Computed values

| compound | space group | case | observed | method | remark | result |
|---|---|---|---|---|---|---|
| SnPb₃Se₃Te | Pm, no. 6 | - | - | LDA | doubtful: it includes the strain energy of another functional's geometry | formation energy per atom -0.41 eV atom⁻¹ |
| HfCoNi₂Si₄ | Pm, no. 6 | - | - | GGA-PBEsol | - | formation energy per atom -0.54 eV atom⁻¹ |
| PbSi₄C₅ | P3m1, no. 156 | - | - | PET-OMat-S (machine-learned potential) | without LO-TO splitting | highest optical phonon frequency at Γ 900 1/cm |
| Bi₄Te₃SSe₂ | Pm, no. 6 | -3% strain applied along the [001] axis | - | PBE+D3(BJ) | - | strain-induced change in total energy 2.845 meV atom⁻¹; uniaxial stress σ (positive in tension) -0.994 GPa |
| AgCu3O2 | R-3m | at 16 GPa | - | GGA-PBEsol | without LO-TO splitting | highest optical phonon frequency at Γ 736 1/cm |
| BaMg₄ | I4/mmm, no. 139 | - | - | GGA-PBE | - | volume per atom 32.7 Å^3/atom |
| OsRuAs4 | P2/m | +0.75% uniaxial strain along [001] | - | GGA-PBE | - | calculated lowest direct bandgap 0.754 eV |
| Ba₂ZrTiO₆ | P4/mmm, no. 123 | biaxially strained by +1.2% in the (001) plane | - | GGA-PBEsol | - | strain perpendicular to the (001) plane -0.698 % |
| Li₂AsCl | P6̄m2, no. 187 | at 2 GPa | - | GGA-PBEsol | - | unit-cell edge length a 3.723 Å; c-axis length 11.46 Å; volumetric mass density 3.001 g/cm3; average nearest-neighbor distance 2.482 Å; shortest As nearest-neighbour distance 2.277 Å; maximum first-shell bond length around arsenic 2.701 Å |
| CoPtNi₂Al₄ | I4/mmm, no. 139 | - | - | SevenNet-l3i5 (machine-learned potential) | - | volume per atom 12.7 Å^3/atom |
| SrCaHfZrO₆ | F4̄3m, no. 216 | - | - | WC | - | calculated lowest direct bandgap 3.444 eV |
| Y₂ScInN₄ | P2/m, no. 10 | (001)-plane biaxial strain: -2.4%, cell clamped out of plane | - | LDA | - | CBM effective mass 0.22 m_e |
| Hf₃ZrV₂ | Fd3̄m, no. 227 | - | - | GGA-PBE | - | formation energy per atom 0.12 eV atom⁻¹ |
| WMoSe₄ | Pmma, no. 51 | - | Mo0.5W0.5Se2 (monolayer, P63/mmc): optical gap 1.57 eV (monolayer, 300 K, photoluminescence) | GFN1-xTB (tight binding) | doubtful: it relaxed to a cell whose proportions differ from the given one's by over 8% | calculated band gap 1.20 eV |
| HfSeTe | C2/m, no. 12 | -1.5% strain applied along the [010] axis | - | GGA-PBE | doubtful: it includes the strain energy of another functional's geometry | strain-induced change in total energy 5.429 meV atom⁻¹ |
| MoReSe4 | P-6m2 | at 1.5 GPa | - | optB88-vdW | - | D(E) averaged from about 0.2 eV below to about 0.2 eV above EF 0.523 states/eV per atom |
| TaNbN2 | P-6 | -3% biaxial strain in the (0001) plane | - | PET-MAD-S 1.6 (machine-learned potential) | - | strain-induced change in total energy 41.71 meV atom⁻¹; mean in-plane stress (negative in compression) -19.86 GPa |
| CuInSe₂ | P3m1, no. 156 | biaxially strained by -1% in the (0001) plane | unstrained CuInSe2 (I-42d): volume 24.26 Å³/atom (diffraction) | PET-MAD-S 1.6 (machine-learned potential) | - | volume per atom 24.2 Å^3/atom |
| Ga3AlN4 | P3m1 | - | Ga3AlN4 (alloy, P63mc): band gap 3.95 eV (film, 106 nm, 300 K, spectroscopic ellipsometry) | BLYP+D3 | - | calculated lowest direct bandgap 2.521 eV |
| Hg₅Se₂Te₃ | I4̄m2, no. 119 | - | - | PET-OMAD-S+D3(BJ) (machine-learned potential) | without LO-TO splitting | highest optical phonon frequency at Γ 162 1/cm |
| TiNbC2 | P63mc | - | - | PET-OMat-S (machine-learned potential) | without LO-TO splitting | highest optical phonon frequency at Γ 609 1/cm |
| Al8N5P3 | P3m1 | - | - | r2SCAN+D3(BJ) | - | volumetric mass density 2.370 g/cm3; average nearest-neighbor distance 2.021 Å; unit-cell edge length a 3.113 Å; c-axis length 31.61 Å; average first-shell bond length around the Al site 1.951 Å |
| PtNiCu₃ | R3m, no. 160 | (0001)-plane biaxial strain: +3%, cell clamped out of plane | - | LDA | - | calculated band gap 0.00 eV |
| WMo₂S₆ | Cm, no. 8 | biaxially strained by -1.5% in the (001) plane | - | PET-MAD-S 1.6+D3(BJ) (machine-learned potential) | - | strain-induced change in total energy 7.417 meV atom⁻¹; mean in-plane stress (negative in compression) -4.501 GPa |